{"formula": "InSiPSe", "sg": "P63mc", "xc": "r²SCAN+rVV10", "cell volume per atom [Å3/atom]": 24.6}
{"formula": "AlBPN", "sg": "R3m", "xc": "r2SCAN meta-GGA", "cell volume per atom [Å3/atom]": 11.5}
{"formula": "Zn4InPTe4", "sg": "R3m", "xc": "HSE06+D3", "cell volume per atom [Å3/atom]": 27.0}
{"formula": "PbMoO4", "sg": "P21/c", "xc": "r2SCAN meta-GGA", "cell volume per atom [Å3/atom]": 15.2, "observed": "PbMoO4 (I41/a): volume = 14.88 Å³/atom (diffraction)"}
{"formula": "Al8C5S2", "sg": "P-3m1", "xc": "rev-vdW-DF2", "cell volume per atom [Å3/atom]": 13.6}
{"formula": "HgBe4Te5", "sg": "P21", "xc": "HSEsol", "cell volume per atom [Å3/atom]": 23.8}
{"formula": "CaO2", "sg": "I4/mmm", "xc": "r²SCAN+rVV10", "cell volume per atom [Å3/atom]": 11.8}
{"formula": "BaSnGeSbAs", "sg": "Pmm2", "xc": "HSE06 hybrid DFT", "cell volume per atom [Å3/atom]": 31.6}
{"formula": "Li2ScTiB6", "sg": "P-6m2", "xc": "r2SCAN meta-GGA", "cell volume per atom [Å3/atom]": 10.1}
{"formula": "TaNb2Se", "sg": "P4/nmm", "xc": "DFT (PBEsol)", "cell volume per atom [Å3/atom]": 18.3}
{"formula": "ZnTeO3", "sg": "Pnma", "xc": "r²SCANh", "cell volume per atom [Å3/atom]": 12.2, "observed": "ZnTeO3 (Pbca): volume = 14.46 Å³/atom (diffraction)"}
{"formula": "TbCoIn5", "sg": "P4/mmm", "xc": "r2SCAN meta-GGA", "cell volume per atom [Å3/atom]": 22.0}